According to GGA-PBEsol, PbSi5 (P3m1, no. 156) (remark: without LO-TO splitting) has a maximum zone-center phonon frequency (no LO-TO splitting) of 469 cm-1.

At the PET-OMAD-S (machine-learned potential) level, ZnPb2 (I4/mcm) (remark: without LO-TO splitting) shows a maximum zone-center phonon frequency (no LO-TO splitting) of 129 cm-1.

According to GGA-PBE, ZnCdMg2Se4 (Pm, no. 6) (+1% strain applied along the [100] axis) (remark: without LO-TO splitting) has a maximum zone-center phonon frequency (no LO-TO splitting) of 278 cm-1.

According to r2SCAN+rVV10, CdI2-type cobalt(II) iodide (remark: not the ground state; without LO-TO splitting) has a maximum zone-center phonon frequency (no LO-TO splitting) of 157 cm-1.

At the LAK level, wurtzite aluminum arsenide (P6_3mc, no. 186) (same cell size and shape as GaAs) (remark: without LO-TO splitting) shows a maximum zone-center phonon frequency (no LO-TO splitting) of 361 cm-1. Experiment gives unstrained AlAs (zinc blende, F-43m) a highest zone-centre phonon of 363 cm⁻¹ (Raman).

According to rSCAN, rock salt strontium telluride (remark: without LO-TO splitting) has a maximum zone-center phonon frequency (no LO-TO splitting) of 117 cm-1.

At the GGA-PBEsol level, GaYO3 (C2/m, no. 12) (remark: without LO-TO splitting) shows a maximum zone-center phonon frequency (no LO-TO splitting) of 699 cm-1.

According to SevenNet-l3i5 (machine-learned potential), ZnAu4La2Ge (R-3m, no. 166) (remark: without LO-TO splitting) has a maximum zone-center phonon frequency (no LO-TO splitting) of 188 cm-1.